DFT results

Compound; Symmetry; System; experiment; Functional; Remark; Result
CoFe₃; P4/mmm; (112) surface plane; -; r²SCAN; -; E_surf 2.78 J m⁻²
Nb5Si3; P63/mcm; (0001) surface; -; r²SCAN; -; E_vac − EF 3.61 eV
AgTlS; Pnma; -; -; r²SCAN+rVV10; -; volume 22.3 A^3/atom
Ba2LaAg5Se6; C2/m; -; -; r²SCAN; -; "mass density 6.37 g/cc; ΔE vs. competing phases -12 meV per atom; E_coh per atom 3.90 eV atom⁻¹"
CoErGe₂; Cmcm; -; -; r²SCAN; -; "mass density 8.99 g/cc; ΔE vs. competing phases 26 meV per atom; density of states at the Fermi level 0.41 per eV per atom"
La2ZnIrO6; P21/c; (010) surface; -; r²SCAN; -; E_surf 1.33 J m⁻²
Ga₂Si₂O₇; P2₁/c; -; -; r²SCAN; the crystal is unstable; energy liberated by reaction with solid H2O 0.57 eV per molecule
1T-TiLiSe₂; -; -; -; r²SCAN+rVV10; -; B0 56 GPa
Ni₂Co; Immm; -; -; r²SCAN; -; heat of formation -0.01 eV atom⁻¹
OsMgSr₂O₆; I4/m; -; -; r²SCAN; -; net magnetization 0.20 μ_B/atom
Ba2SnTe3; Pnma; -; -; r²SCAN+rVV10; -; "mass density 5.53 g/cc; ΔE vs. competing phases 125 meV per atom; E_coh per atom 3.95 eV atom⁻¹"
BiRhMg; P4₂/mnm; -; -; r²SCAN+rVV10; -; net magnetization 0.00 μ_B/atom
Al₆Fe₅Mn; Cmmm; -; -; PBEsol; -; "average transport spin polarization P (phonon scattering only) 19 %; phonon-limited current spin polarization P, maximized over direction 24 %; magnitude of the mean phonon-limited current spin polarization 19 %; e-ph-limited resistivity at 300 K, minimised over current direction 31.63 μΩ cm"
layered alpha-lithium aluminum oxide; -; temperature: 300, mass of: Li, mass: 1.0; -; Boltzmann equation in r²SCAN, with Li's mass set to 1; -; "average lattice thermal conductivity at 300 K (BTE, r2SCAN) with the atomic mass of one element changed 51.15 W/(m·K); maximum directional κL at 300 K from the r2SCAN phonon Boltzmann transport equation with one element's mass modified 64.36 W/(m·K); lattice thermal conductivity along the least conductive direction at 300 K (BTE, r2SCAN, one element's atomic mass modified) 24.71 W/(m·K); κ_lat anisotropy ratio (max/min) at 300 K from the r2SCAN phonon BTE with mass substitution on a single element 2.60; r2SCAN BTE isotope-pure κph at T = 300 K, averaged over directions, with one element assigned a different mass 51.28 W/(m·K); average phonon linewidth-to-frequency ratio at 300 K from the r2SCAN Boltzmann transport equation with the mass of one element modified 0.90 %"
La₂N₂S; C2/c; (101) surface plane; -; r²SCAN; -; E_surf 0.72 J m⁻²
M'-yttrium tantalate; -; -; volume = 12.25 Å³/atom (diffraction); r²SCAN+rVV10; -; volume 12.1 A^3/atom
CF-type monocalcium aluminate; -; -; -; HSE06; -; lattice thermal conductivity (LTC) along the highest-LTC direction, HSE06-BTE, 300 K 21.48 W/(m·K)
LiNbO3-type magnesium metastannate; -; gap: G0W0; -; derived from HSE06, and from the Bethe-Salpeter equation (on r²SCAN's bands, from G0W0's gap), with any spin-orbit correction; -; lowest bright exciton energy (incl. any SOC shift) 4.73 eV
yttrium platinum antimonide (YPtSb); F4̄3m; -; band gap = 0.16 eV (high-temperature resistivity); HSE06; -; calculated minimum direct band gap 0.79 eV
Ga₈As₇P; F4̄3m; -; -; r²SCAN; -; "shear modulus of elasticity 49 GPa; Young's modulus of elasticity 120 GPa"
Mg2TaAlB8; P6/mmm; -; -; Eliashberg theory (on r²SCAN's linear response, with PBEsol's spin-orbit correction); -; "electron–phonon coupling constant times mean square phonon energy (r2SCAN, including any spin–orbit correction) 1383 meV²; Allen–Dynes logarithmic average frequency 39.6 meV"
Tl₅Pd₂Na₅; R3̄m; (011̄2) surface plane; -; r²SCAN; -; E_vac − EF 2.66 eV
Bi₂Sc₅; Pnma; -; -; PBEsol; -; "shear modulus of elasticity 26 GPa; Young's modulus of elasticity 68 GPa"
Bi₄P₆Se₁₈; P1̄; -; volume = 26.32 Å³/atom (293 K, diffraction); r²SCAN+rVV10; -; volume 26.6 A^3/atom
D019 SnMn₃; -; (213̄0) surface plane; -; r²SCAN; -; E_surf 1.21 J m⁻²
orthorhombic magnesium silicon nitride; -; start: r²SCAN; band gap = 5.6 eV (wurtzite-type superstructure, orthorhombic, powder, X-ray absorption and emission spectroscopy); GW (G0W0@r²SCAN); -; calculated bandgap 6.28 eV
AlPt₃Ni₁₂; P4/mmm; -; -; r²SCAN; -; volume 11.7 A^3/atom
alpha-strontium metasilicate; C2/c; (100) surface plane; -; r²SCAN+rVV10; -; E_surf 1.00 J m⁻²
Al₄GaSb₅; R3m; temperature: 300; -; Boltzmann equation in r²SCAN; -; "directionally averaged lattice thermal conductivity κL at 300 K from the r2SCAN phonon BTE 38.18 W/(m·K); lattice thermal conductivity along the least conductive direction at 300 K (r2SCAN) 28.82 W/(m·K); max-to-min anisotropy ratio of the phonon thermal conductivity at 300 K from r²SCAN BTE calculations 1.49; average phonon broadening relative to mode frequency at 300 K from the BTE with the r2SCAN functional 0.27 %; ratio of coherence conductivity κc to total lattice thermal conductivity κL at 300 K (BTE with the r2SCAN functional) 0.25 %"
beryllium telluride (BeTe); F4̄3m; temperature: 600; -; Boltzmann equation in r²SCAN+rVV10; -; "directionally averaged lattice thermal conductivity κL at 600 K from the r2SCAN phonon BTE 40.21 W/(m·K); smallest principal value of the lattice thermal conductivity tensor at 600 K from the Boltzmann transport equation with r²SCAN 40.21 W/(m·K); max-to-min anisotropy ratio of the phonon thermal conductivity at 600 K from r²SCAN BTE calculations 1.00; average phonon broadening relative to mode frequency at 600 K from the BTE with the r2SCAN functional 0.70 %; ratio of coherence conductivity κc to total lattice thermal conductivity κL at 600 K (BTE with the r2SCAN functional) 0.33 %"
AlInN₂; Pmc2₁; -; -; HSE06; -; volume 12.7 A^3/atom
Cu2InAlSe4; I-4; -; -; r²SCAN, Reuss's bound at 300 K; -; r2SCAN Reuss-averaged bulk modulus at 300 K 63.6 GPa